| formula | symmetry | case | theory | bulk elastic modulus [GPa] | measured |
|---|---|---|---|---|---|
| Ti3NbFe2 | P4/mmm | - | SevenNet-0 (machine-learned potential) | 165 | - |
| Au3Ni4In2 | C2/m | - | DFT (PBEsol) | 168 | - |
| LaAu4Ag | F-43m | - | HSE06 hybrid DFT | 109 | - |
| ordered Ba0.75Sr0.25Po | Pm-3m | - | DFT (PBEsol) | 29 | - |
| Sr4Ga6O12S | I-43m | - | SevenNet-l3i5 (machine-learned potential) | 77 | - |
| Pd3Se4 | Fd-3m | same cell size and shape as Mn3Se4 | PET-OMat-S (machine-learned potential) | 68 | - |
| rutile niobium dioxide | - | - | HSE06 hybrid DFT | 270 | NbO2 (distorted rutile (alpha), I41/a): bulk modulus 230 GPa (powder, equation of state from x-ray diffraction) |
| Ba2GaTaO6 | Fm-3m | - | DFT (PBEsol) | 169 | - |
| CaTlO6I | P312 | - | MACE-MPA-0 (machine-learned potential) | 74 | - |
| MgTe2O5 | C2/c | - | SevenNet-l3i5+D3(BJ) (machine-learned potential) | 61 | - |
| Mg6STe5 | P3m1 | - | PET-MAD-S 1.6 (machine-learned potential) | 37 | - |
| Ir2ZnAl | P42/mmc | - | MACE-MPA-0 (machine-learned potential) | 232 | - |